With r2SCAN, we obtain for Zr4Ru3Cu (space group No. 47) a density of states at the Fermi energy of 0.49 per eV per atom. With r²SCAN+rVV10 shifted to the HSE06 gap, we obtain for C11H13N5O4 (space group No. 4) an index of refraction along b at a wavelength of 589 nm of 1.67, a refractive index n at 21° from [100] (λ = 589 nm) of 1.68 and a RI at 589 nm (24° from the c axis) of 1.89. Calculations on Sc2Zn3Al (space group No. 194) with r2SCAN yield an average volume of scandium atoms by Bader partitioning of 12.5 Å3, an average volume of zinc atoms by Bader partitioning of 20.0 Å3 and an average volume of aluminum atoms by Bader partitioning of 15.9 Å3. Calculations on K2CrCl5·H2O (space group No. 62) with r²SCAN+U yield a K 3p orbital occupancy per atom of 6.0, an occupied K 3p band centre relative to the VBM of -11.40 eV, a Cr 3d orbital occupancy per atom of 4.2, an occupied Cr 3d band centre relative to the VBM of -1.65 eV, an O 2p orbital occupancy per atom of 5.0 and an occupied O 2p band centre relative to the VBM of -5.00 eV. With r²SCAN+rVV10, we obtain for the 155Gd Mössbauer spectrum of CsGdSeS (space group No. 186) a δ(Gd) relative to the SmPd3 source of 0.52 mm/s, a Gd quadrupole coupling constant of 2.06 mm/s, a Vzz at the Gd nucleus of 4.67 ×10²¹ V/m² and a Gd quadrupolar asymmetry parameter ηQ of 0.01. Calculations on Ta4CoSi (space group No. 97) with r2SCAN yield a formation enthalpy of -0.43 eV/atom. Calculations on CdFe3(CO3)4 (space group P1) with r²SCAN+U yield a Vzz at the Cd nucleus of -3.65 ×10²¹ V/m² and a Cd quadrupolar asymmetry parameter ηQ of 0.08. Calculations on BiAuF8 (space group No. 11) with r²SCAN+rVV10 yield an average partial charge on bismuth by Bader partitioning of 2.32 e, an average partial charge on gold by Bader partitioning of 2.21 e and an average partial charge on fluorine by Bader partitioning of -0.57 e. Calculations on FrCdP (space group No. 129) with r²SCAN+rVV10 shifted to the HSE06 gap yield a long-wavelength limit of the optical refractive index n∞ of 2.92, a high-frequency dielectric constant of 8.53, a n at 589 nm of 3.32, a Δn(λ → ∞) of 0.253, a birefringence value (Δn) at λ = 589 nm of 0.100 and a direct optical absorption onset E_onset at 1 μm⁻¹ of 1.14 eV. Calculations on RbK2Mn2F7 (space group I4/mmm) with r²SCAN+U yield a K0 of 55 GPa. With r²SCAN+U+rVV10, we obtain for InCrF6 (space group C2/m) an E above hull of 66 meV atom⁻¹ and a mass density of 4.65 g/cm^3. With r2SCAN, we obtain for MnRh3Ga4 (space group No. 123) a Ga 4p orbital occupancy per atom of 2.1 and a DOS-weighted average of E − EF over occupied Ga 4p states of -4.54 eV. Calculations on ε-InSe with r²SCAN+rVV10 yield a modulus of rigidity of 15.4 GPa, an elastic modulus (E) of 39.1 GPa, a Poisson's ratio ν of 0.27, a mass density of 5.47 g/cm^3, a K of 25.1 GPa and an A^U of 1.2. Experimentally, InSe (3-layer polytype, R3m) has a bulk modulus of 35 GPa (ultrasonic measurement). Experimentally, InSe (phase not stated) has a density of 5.55 g/cm³. With r²SCAN+rVV10, we obtain for the 119Sn Mössbauer spectrum of NiSnTe4 (space group No. 10) a Sn Mössbauer shift δ (w.r.t. CaSnO3 or SnO2) of 2.25 mm/s, a Sn Mössbauer ΔEQ of 0.28 mm/s, a Vzz at the Sn nucleus of -3.28 ×10²¹ V/m² and a Sn quadrupolar asymmetry parameter ηQ of 0.42. Calculations on Cs2Te4O9 (space group I-42d) with HSE06 yield a calculated direct band gap of 3.81 eV, a calculated band gap including spin-orbit coupling of 3.76 eV and a calculated minimum vertical band gap in the presence of SOC of 3.76 eV. With HSE06, we obtain for RaSrPdO2F2 (space group No. 107) a calculated band-gap energy of 0.76 eV. With r2SCAN, we obtain for ScMoMn4 (space group No. 216) a K0 of 88 GPa. Calculations on luzonite-type InGa3P4 with GW (G0W0@r²SCAN) yield a calculated direct band gap of 2.19 eV, a Z(VBM) of 0.77, a Z_CBM of 0.79, a calculated band gap including spin-orbit coupling of 2.16 eV and a calculated minimum vertical band gap in the presence of SOC of 2.16 eV. With r2SCAN, we obtain for LiNb(PO4)2 (space group No. 12) an electron density-of-states effective mass of 3.0 mₑ, a NC (300 K) of 1.3e+20 per cm³, a CB1–CB2 separation of 0.12 eV, a hole effective mass mp* of 4.2 mₑ, a valence-band density-of-states effective mass of 5.8 mₑ and a VB effective density of states at 300 K of 3.5e+20 per cm³. With HSE06, we obtain for Rb2GdGaSi4O12 (space group No. 15) a calculated band-gap energy of 5.90 eV. Calculations on Ta2MnCo9 (space group No. 123) with r2SCAN yield an average partial charge on tantalum by Bader partitioning of 1.24 e, an average partial charge on manganese by Bader partitioning of 0.51 e and an average partial charge on cobalt by Bader partitioning of -0.33 e. With r2SCAN, we obtain for YMg2Ge (space group No. 123) a real part of the dielectric constant at a wavelength of 633 nm of 8.9 and an optical dielectric constant (imaginary part, 633 nm) of 19. Calculations on AgCuGe2Te4 (space group No. 42) with r²SCAN+rVV10 yield a reflectance trough wavelength of 530 nm and a reflectance at the dip minimum of 33 %. With r2SCAN, we obtain for Nb7Ga3 (space group No. 12) a Nb 4d orbital occupancy per atom of 4.2, a DOS-weighted average of E − EF over occupied Nb 4d states of -2.10 eV, a Ga 4s orbital occupancy per atom of 1.0, a DOS-weighted average of E − EF over occupied Ga 4s states of -7.24 eV, a Ga 4p orbital occupancy per atom of 2.3 and a DOS-weighted average of E − EF over occupied Ga 4p states of -2.83 eV. With r²SCAN+rVV10 shifted to the HSE06 gap, we obtain for C24H30Cd2N2O10 (space group No. 2) a refractive index for 589 nm light polarised at an angle of 51° to the b-axis of 1.62, a refractive index n at 39° from [100] (λ = 589 nm) of 1.76 and a RI at 589 nm (14° from the c axis) of 1.80. Calculations on CsRu(SO4)2 (space group No. 12) with HSE06 yield a max abs(m) in Ru atomic spheres of 0.65 μ_B. Calculations on TmPaSe4 (space group C2/m) with r²SCAN+rVV10 shifted to the HSE06 gap yield a refractive index nearly perpendicular to (100) at a wavelength of 589 nm of 2.53, an index of refraction along b at a wavelength of 589 nm of 3.03 and a RI at 589 nm (6° from the c axis) of 3.08. Calculations on Sc2S3 (space group No. 164) with r²SCAN+rVV10 yield an electron density-of-states effective mass of 2.2 mₑ, a NC (300 K) of 8e+19 per cm³, a CB1–CB2 separation of 1.09 eV, a hole effective mass mp* of 0.95 mₑ, a valence-band density-of-states effective mass of 3.1 mₑ and a VB effective density of states at 300 K of 1.4e+20 per cm³. With r2SCAN, we obtain for Sc2Zr4Al3N3 (space group No. 15) a N 2p orbital occupancy per atom of 4.1 and a DOS-weighted average of E − EF over occupied N 2p states of -4.90 eV. Calculations on RuIrPd (space group No. 156) with r2SCAN yield a ratio of absorption cross-section to particle volume for a small sphere suspended in water at wavelengths of 400 to 700 nm of 7.2 μm²/μm³ and a ratio of absorption cross-section to particle volume for a small sphere suspended in water at wavelengths of 700 to 1350 nm of 1.8 μm²/μm³. With r2SCAN, we obtain for Rh4Pt3Sn (space group C2/m) an imaginary part of the interband dielectric function at 3 eV of 14 and an imaginary part of the interband dielectric function at 5 eV of 6.0. With r2SCAN, we obtain for Y12Ni6Zn (space group No. 204) (remark: metallic, and in good metals electrons carry most of the heat) a Pugh's ratio B/G of 2.31, a longitudinal sound velocity vL of 4.03 km s⁻¹, a transverse sound velocity of 2.11 km s⁻¹, an average sound speed v_avg of 2.36 km s⁻¹, a characteristic Debye temperature Θ of 244 K and a theoretical minimum κL of 0.55 W/(m K).